We ran DFT (PBE) on TiVO4 [Cmmm] (-0.75% biaxial strain in the (100) plane) and found that its atomic volume is 10.3 Å^3/atom.
We ran DFT (PBEsol) on TiWN$_{2}$ [R$\bar{3}$m] (at 3 gigapascals) and found that its atomic volume is 9.6 Å^3/atom.
As measured, H3TeCCl3 (P21/c) has a volume of 18.84 Å³/atom (diffraction). When H3TeCCl3 [P21/c] is calculated with PET-MAD-S 1.6+D3(BJ) (machine-learned potential), the atomic volume is 18.8 Å^3/atom.
When W$_{2}$MoTiSi$_{5}$ [Cm] is calculated with DFT (r2SCAN), the atomic volume is 14.0 Å^3/atom.
We ran PET-MAD-S 1.6 (machine-learned potential) on TaWC$_{2}$ [R$\bar{3}$m] and found that its atomic volume is 10.7 Å^3/atom.
We ran PBE+U on BaPr2Mn3O9 [C2/m] and found that its atomic volume is 12.3 Å^3/atom.
When AuCuSn2 [P-3m1] (+3.6% uniaxial strain along [0001]) is calculated with PET-OMat-S (machine-learned potential), the atomic volume is 21.7 Å^3/atom.
When Al$_{2}$PAs [R3m] (-1.2% biaxial strain parallel to (0001)) is calculated with DFT-LDA, the atomic volume is 20.8 Å^3/atom.
When Bi2Os2O7 [Fd-3m] (-0.75% biaxial strain in the (001) plane) is calculated with SevenNet-l3i5 (machine-learned potential), the atomic volume is 12.9 Å^3/atom.
Measurements on GaN (P63mc) find a volume of 11.52 Å³/atom (diffraction). We ran DFT (PBEsol) on wurtzite GaN and found that its atomic volume is 11.4 Å^3/atom.
When Li$_{4}$AsH [I4$_{1}$/a] is calculated with r2SCAN+D4, the atomic volume is 15.0 Å^3/atom.
When InGa$_{2}$BN$_{4}$ [Cm] (at 10 gigapascals) is calculated with MACE-MPA-0 (machine-learned potential), the atomic volume is 10.4 Å^3/atom.
When AlGaF$_{6}$ [R$\bar{3}$] (+1.5% biaxial strain parallel to (0001)) is calculated with PBE+D3, the atomic volume is 11.4 Å^3/atom.
We ran SCAN on V2MoRu [Fm-3m] (at 3 GPa) and found that its atomic volume is 13.5 Å^3/atom.
In the lab, HgTe (F-43m) shows a volume of 33.70 Å³/atom (diffraction). When rock-salt HgTe [Fm-3m] is calculated with WC, the atomic volume is 27.2 Å^3/atom.
We ran PET-OMat-S (machine-learned potential) on TaNi3GeSi3 [Pm] (-0.75% biaxial strain in the (001) plane) and found that its atomic volume is 13.5 Å^3/atom.